DFT results

* inverse spinel Cd2SnO4 [Imma, No. 74], neutral Cd-site vacancy (6-fold site), 28-atom cell, μi = μi(pure element): GGA-PBEsol formation enthalpy 4.99 eV
* In4N2PAs [I-42m, No. 121], neutral P on the As site, 32-atom cell, μi = μi(pure element): MACE-MPA-0+D3(BJ) (machine-learned potential) formation enthalpy -0.11 eV
* (100)-oriented ordered GaAs0.2Sb0.8 surface [Imm2, No. 44], d_slab = 6.5 Å: GGA-PBE surface energy per unit area 0.49 J/m²
* TiCrB4 [P6/mmm, No. 191], Hf substituting for Ti, 1 out of 4: r²SCAN a-axis lattice constant 3.039 Å, c lattice constant 6.297 Å, average distance from the impurity site to the 12 nearest atoms 2.421 Å, change in average atomic volume 2.309 %
* BiSbSe2Te [R3m, No. 160], 2D sheet, 3L: LDA calculated band gap Eg 0.41 eV; vs experiment: bulk BiSbSe2Te (alloy, R-3m): band gap 0.26 eV (5 K, onset of infrared transmittance)
* CdSiCTe [R3m], (11-20) surface, 7.8 Å film: GGA-PBEsol surface energy per unit area 0.49 J/m²
* ordered Sc0.75In0.25N [I4/mmm, No. 139], neutral Sc-site vacancy (site 1 of 2), 32-atom cell, μi = μi(pure element): MACE-MPA-0 (machine-learned potential) formation enthalpy 7.55 eV
* KNbO3 [P4mm, No. 99], neutral O-site vacancy (next to 1 Nb), 30-atom cell, μi = μi(pure element): r²SCAN formation enthalpy 6.02 eV